Computed values

[WC] B2 NiAl, (110)-oriented surface, thickness t = 22.3 Å: density of states within about 0.2 eV of the Fermi level = 0.442 states/eV per atom
[GGA-PBEsol] Ti₃Ag (space group Pm3̄m, No. 221), (111)-oriented surface, thickness t = 7.0 Å: mean distance to the nearest neighbour = 2.816 Å, distance between the film's outermost nuclei = 4.627 Å, shortest distance between two atoms = 2.809 Å
[MACE-MPA-0+D3(BJ) (machine-learned potential)] HfGeO₄ (space group Ima2, No. 46): formation energy = -2.54 eV/atom
[LDA (VWN)] osbornite (TiN), (001)-oriented surface, thickness t = 19.1 Å (remark: doubtful: it includes the strain energy of another functional's geometry): surface energy = 1.79 J/m2
[GGA-PBE] Li₄SiO₄ (space group Cmcm, No. 63): formation energy = -2.39 eV/atom; vs experiment: Li4SiO4 (P21/m): formation enthalpy -543.2 kcal/mol (single crystal, 298 K)
[optB86b-vdW] Ca₂InN (space group P2₁/m, No. 11): density of states within about 0.4 eV of the Fermi level = 0.279 states/eV per atom
[PBE+D3(BJ)] ZrSnS₄ (space group P2/m, No. 10): mean spacing of the layers = 5.721 Å
[r²SCAN+D3(BJ)] ZnPS₃ (space group C2/m, No. 12), isolated sheet, 2-layer: cleavage energy = 0.31 J/m2
[LDA] SnSiO₄ (space group C222₁, No. 20) (remark: doubtful): hole mass (harmonic mean over directions) = 3.803 m_e
[GGA-PBE] rock-salt ScN: volume = 11.5 Å³/atom; vs experiment: volume 10.94 Å³/atom (diffraction)
[PBE+D3(BJ)] monoclinic InSe, isolated sheet, 2-layer: ionization energy = 5.46 eV
[PET-OMat-S (machine-learned potential)] AlGa₃As₄ (space group Pm3̄m, No. 221), neutral Ga vacancy, 32-atom supercell, elemental reference states: formation energy = 0.81 eV
[HSE] SiO₂ (space group Pna2₁, No. 33), (100)-oriented surface, thickness t = 10.2 Å: calculated smallest direct gap = 3.992 eV; vs experiment: bulk SiO2 (P42/mnm): optical gap 8.75 eV (single crystal, 290 K, optical absorption threshold)
[MACE-MPA-0 (machine-learned potential)] MoTaS₂Se₂ (space group P3m1, No. 156), neutral Mo vacancy, 24-atom supercell, elemental reference states (remark: doubtful: it includes the strain energy of another functional's geometry): formation energy = 4.26 eV
[PW91] Y₃Au₂ (space group P4/mbm, No. 127), (100)-oriented surface, thickness t = 8.0 Å: density of states within about 0.2 eV of the Fermi level = 1.157 states/eV per atom
[PBE+rVV10L] HfZr₂TiO₈ (space group Pm, No. 6): calculated widest gap near the Fermi level = 2.345 eV, calculated gap between filled and empty levels = 2.345 eV